When CaS2 in Cmcm, No. 63 is calculated with HISS (remark: without LO-TO splitting), the maximum zone-center phonon frequency (no LO-TO splitting) is 517 1/cm.
When Cs2Rb2AuI2Br in Cmmm is calculated with PBEsol, the average ε_∞ is 2.996 and the isotropically averaged refractive index n(λ → ∞) is 1.731.
When delta′-NbN in P63/mmc (at 2.5 GPa) is calculated with r2SCAN, the atomic volume is 11 Å3/atom. In experiments on NbN (P63/mmc) at ambient pressure, the volume is 10.55 Å³/atom (diffraction).
When Nb4InGaC2 in P-6m2, No. 187 is calculated with r2SCAN, the mean density of states in a window of roughly ±0.2 eV centred on E_F is 0.433 states/eV per atom.
When SiP in R3m, No. 160 (lattice parameters set to GeP values) is calculated with rVV10 (remark: doubtful: the gap is so narrow that the bands may be crossed or inverted), the calculated lowest direct band-gap energy E_dir is 1.034 eV. As measured, unstrained SiP (Cmc21) has a band gap of 1.71 eV.
We ran r2SCAN on CaCdZn5Se7 in R3m and found that its density ρ is 4.890 g/cc, its mean nearest-neighbour distance is 2.496 angstrom, its unit cell dimension a is 4.100 angstrom, its c-axis length is 72.22 angstrom and its mean Ca-site bond distance (CN = 4) is 2.754 angstrom.
When MgNi2Cu3 in P6/mmm is calculated with HSE06, the bulk modulus K is 118 GPa.
We ran AM05 on NiAu3In2 in P-3m1, No. 164 and found that its mean density of states in a window of roughly ±0.2 eV centred on E_F is 0.323 states/eV per atom.